First-principles data

Experiment gives HfRh3 (Pm-3m) at ambient pressure a = 3.912 Å (experimental value quoted from earlier work). HfRh3 (space group Pm-3m) (at 20 GPa) was studied in GGA-PBEsol, where its lattice constant a equals 3.801 Å, its density equals 14.74 g/cm³, its mean distance to the nearest neighbour equals 2.688 Å, its shortest distance from Rh to its first shell of neighbours equals 2.688 Å, its longest distance from Rh to its first shell of neighbours equals 2.688 Å and its change in volume equals -6.623 %.
Within GGA-PBE, Ni₃Co₃Fe₂ (space group P4̄m2) is found to have a lattice constant a of 3.558 Å, a lattice constant c of 6.998 Å, a density of 8.706 g/cm³ and a mean distance to the nearest neighbour of 2.488 Å.
Experiment gives ScLaO3 (perovskite, Pnma) at ambient pressure a density of 5.786 g/cm³ (from unit-cell volume). ScLaO₃ (space group R3̄c) (2 GPa) was studied in LDA, where its lattice constant a equals 5.682 Å, its lattice constant c equals 13.52 Å, its density equals 6.114 g/cm³, its mean distance to the nearest neighbour equals 2.109 Å, its shortest distance from La to its first shell of neighbours equals 2.328 Å and its longest distance from La to its first shell of neighbours equals 2.328 Å.
Within rVV10, Mn₂SSe (space group P4mm) (biaxial ε_∥ = +1%, (001) plane) is found to have a lattice constant a of 4.013 Å, a lattice constant c of 5.240 Å, a density of 4.346 g/cm³, a mean distance to the nearest neighbour of 2.398 Å, a shortest distance from Se to its first shell of neighbours of 2.496 Å and a longest distance from Se to its first shell of neighbours of 2.496 Å.
Within GGA-PBE, In₆PAs₄Sb (space group P3m1) (under uniaxial strain of +2.4% in the [0001] direction) is found to have a lattice constant a of 4.375 Å, a lattice constant c of 22.11 Å, a density of 5.171 g/cm³, a mean distance to the nearest neighbour of 2.686 Å, a shortest distance from As to its first shell of neighbours of 2.692 Å and a longest distance from As to its first shell of neighbours of 2.719 Å.
Within GGA-PBE, WTi (space group Pm3̄m) (under uniaxial strain of +2.4% in the [111] direction) is found to have a lattice constant a of 3.186 Å, a density of 11.91 g/cm³, a mean distance to the nearest neighbour of 2.739 Å, a shortest distance from W to its first shell of neighbours of 2.739 Å, a longest distance from W to its first shell of neighbours of 2.818 Å and a mean transverse strain of -0.856 %.
In experiments on In (A6, I4/mmm), the density is 7.31 g/cm³ (298 K). Within GGA-PBE, In (space group Im3̄m) is found to have a lattice constant a of 3.813 Å, a density of 6.877 g/cm³, a mean distance to the nearest neighbour of 3.302 Å and a shortest distance from In to another atom of 3.302 Å.
Within GGA-PBEsol, P₂O₃ (space group Pccn) (remark: doubtful) is found to have a lattice constant a of 4.584 Å and a lattice constant b of 13.10 Å.